rock-salt ZrP | r2SCAN meta-GGA | volume 18.5 Å³ per atom [lab value: volume 18.30 Å³/atom (diffraction)]
LaRhGe$_{3}$ (space group I4mm, No. 107), biaxially strained by -2.4% in the (110) plane | MACE-MPA-0 (machine-learned potential) | energy relative to the unstrained cell 11.89 meV/atom | mean in-plane stress, positive in tension -3.979 GPa
MnFe$_{2}$Pt (space group P$\bar{6}$m2, No. 187) | DFT (PBE) (remark: doubtful) | density of states within about 0.2 eV of the Fermi level 1.195 states/eV per atom | mean Fermi velocity 2.750 10⁵ m/s | spin polarisation near the Fermi level -13.45 % | largest spin moment on one atom 2.119 μB | Drude plasma energy (mean over directions) 5.250 eV | Drude plasma energy (in the basal plane) 5.838 eV
Ge$_{7}$Si$_{3}$ (space group R3m, No. 160) | HSE06 hybrid DFT | calculated smallest direct gap 1.095 eV
MnPtAl$_{4}$ (space group I4/mmm, No. 139) | SevenNet-0 (machine-learned potential) | formation energy -0.50 eV per atom
CsErSe4 (space group P4/nbm, no. 125), uniaxial strain ∥ [001]: +0.8% | DFT (PBEsol) (remark: not the ground state) | calculated band gap 0.00 eV
HfZrN2 (space group P4/mmm) | DFT (PBEsol) | volume 11.6 Å³ per atom
NaLiGa$_{2}$Se$_{4}$ (space group C222$_{1}$, No. 20), uniaxially strained by +1% along [010] | B3LYP | calculated smallest direct gap 3.178 eV